DFT results

* FeMg6Ge2 (space group P-62m), -3% biaxial strain in the (11-20) plane: r2SCAN mean density of states in a window of roughly ±0.2 eV centred on EF 0.363 states/eV per atom, electron spin polarization in an energy window around EF -15.16 %, max. atomic spin moment ms 2.666 μB, mean in-plane stress (negative in compression) -4.410 GPa
* rhombohedral BiAsS₃ (space group R3m), lattice fixed to that of BiAsSe₃: r2SCAN+D3(BJ) theoretical VBM–CBM gap 0.8 eV
* TiIrGa5 (space group P4/mmm): LAK mean density of states in a window of roughly ±0.2 eV centred on EF 0.403 states/eV per atom
* tetragonal Nb₂Se (space group P4/nmm), (001) biaxial strain, ε = +2%: HSE06+D3(BJ) theoretical VBM–CBM gap 0.0 eV
* cubic ordered Sr₀.₂₅Ca₀.₇₅Po (space group Pm-3m): HSE06 theoretical VBM–CBM gap 2.2 eV
* hexagonal BaRh₃Zn₂ (space group P6/mmm), (0001) biaxial strain, ε = -3.6%: vdW-DF-C09 (remark: doubtful: the average over energy may be far from the value at the Fermi level itself, and can even change the other way) mean density of states in a window of roughly ±0.2 eV centred on EF 1.183 states/eV per atom
* cubic Ca₃WO₆ (space group Fm-3m), at a pressure of 3 GPa: PBEsol average volume per atom 13 Å3/atom [experiment: Ca3WO6 (P21/c) at ambient pressure: volume = 12.91 Å³/atom (diffraction)]
* tetragonal Mo₁₀CuRhAl₄ (space group I-42m): r2SCAN average volume per atom 15 Å3/atom
* trigonal TaHf₇N₄ (space group P3m1), (0001) biaxial strain, ε = +1.6%: HSE06 average volume per atom 16 Å3/atom
* monoclinic Pb₂HgS₂Cl₂ (space group C2/m): HSE06 theoretical smallest valence-to-conduction band gap at the same k-point 3.068 eV
* triclinic C₁₂H₁₁Cl₃CoN₆ (space group P-1): OFR2 magnetization M 0.1 Bohr magnetons per atom
* Cu2TiSe2Te (space group Imm2), +1.5% biaxial strain in the (001) plane: PBEsol average volume per atom 23 Å3/atom
* monoclinic Al₃GaN₃P (space group Cm): r2SCAN density 3.665 g/cc, mean nearest-neighbor separation 1.959 angstrom, lattice constant a 10.70 angstrom, cell parameter along the b axis 6.576 angstrom, lattice parameter c 7.812 angstrom, lattice angle β of the conventional cell 132.5 °
* rhombohedral FeCoRuGe (space group R3m): N12 (remark: doubtful: it includes the strain energy of another functional's geometry) energy difference ΔE with respect to the P3m1 arrangement having 33% dissimilar-atom pairs -8.252 meV atom⁻¹
* cubic Zn₃CuS₄ (space group P-43m): PBEsol+SOC (remark: doubtful: the average over energy may be far from the value at the Fermi level itself, and can even change the other way) mean density of states in a window of roughly ±0.2 eV centred on EF 0.596 states/eV per atom
* monoclinic ScMnO₃ (space group P2₁/c): MS1 (remark: not the ground state) theoretical VBM–CBM gap 0.7 eV